{"compound": "La₃Co₂Cu₄", "space_group": "C2/m", "method": "r²SCAN", "magnetic moment [μB per atom]": 0.00}
{"compound": "Na₂CdGe₂Se₆", "space_group": "Cc", "method": "r2SCAN+rVV10", "volume [Å³ per atom]": 27.1, "measured": "volume 27.11 Å³/atom (296 K, diffraction)"}
{"compound": "AuBiSb₂", "space_group": "C2/m", "method": "r2SCAN+rVV10", "mean Bader basin volume (Au) [Å³]": 25.8, "mean Bader basin volume (Bi) [Å³]": 27.6, "mean Bader basin volume (Sb) [Å³]": 27.0}
{"compound": "C₈H₁₁Cl₂CuN₂", "space_group": "P1̄", "method": "r2SCAN+rVV10", "elastic constant (C45) [GPa]": -0.4, "elastic constant (C46) [GPa]": -2.4, "elastic constant (C56) [GPa]": -2.6}
{"compound": "C₁₃H₁₉BO₃", "space_group": "P1̄", "method": "r2SCAN+rVV10", "electron effective mass [electron masses]": 9.60}
{"compound": "Zr₅O₂N", "space_group": "C2/c", "method": "r²SCAN", "unscreened plasma energy of free electrons [eV]": 1.92, "least unscreened plasma energy over polarisations [eV]": 1.43, "lowest plasmon [eV]": 15.85, "sunlight absorbed by an opaque piece [%]": 49, "daylight through a 10 nm film [%]": 28, "width of hyperbolic range [eV]": 0.00}
{"compound": "Ca₃Cu₃Zn", "space_group": "Cmcm", "method": "r²SCAN", "mean Bader charge (Ca) [e]": 1.29, "mean Bader charge (Cu) [e]": -1.08, "mean Bader charge (Zn) [e]": -0.63}
{"compound": "beryllium dihydroxide (Be(OH)₂)", "space_group": "P2₁2₁2₁", "method": "r²SCAN", "bulk modulus [GPa]": 57}